When Cd4Pb4S7Se [No. 8] (-1.2% axial strain in the [001] direction) is calculated with DFT-LDA, the calculated lowest direct band-gap energy E_dir is 1.492 eV. When In2LuLaO6 [No. 121] is calculated with r2SCAN meta-GGA, the theoretical density is 7.918 g cm⁻³, the mean nearest-neighbour distance is 2.162 Å, the a-axis lattice constant is 5.744 Å, the unit-cell edge length c is 8.131 Å and the mean distance between the indium site and the 6 closest atoms is 2.117 Å. We ran SevenNet-l3i5 (machine-learned potential) on ZnCdMg2O4 [No. 123] ((001) in-plane biaxial strain of +1.5%) and found that its volume per atom is 11.2 Å³/atom. When YScIn2N4 [Cm] (+3% shear strain between [001] and [010]) is calculated with r2SCAN meta-GGA, the mean nearest-neighbour distance is 2.283 Å, the minimum first-shell distance around In is 2.286 Å and the distance from indium to the furthest atom in its first coordination sphere is 2.408 Å. When MnZn3 [Pm-3m] is calculated with r2SCAN meta-GGA (remark: not the ground state; doubtful), the volume per atom is 13.9 Å³/atom. Experiment gives it a volume of 14.38 Å³/atom (diffraction). When Sr2ZrRuO6 [P4/mmm] is calculated with RPBE, the spin polarization around the Fermi energy is -62.11 %. When SiC [No. 156] ((10-10) in-plane biaxial strain of +3%) is calculated with r2SCAN meta-GGA, the calculated band gap is 1.73 eV. In the lab, unstrained SiC (phase not stated) shows a band gap of 3.0 eV (indirect). When TiAl2 [Cmmm] is calculated with DFT-LDA, the volume per atom is 15.2 Å³/atom. Measurements on it find a volume of 16.09 Å³/atom (diffraction).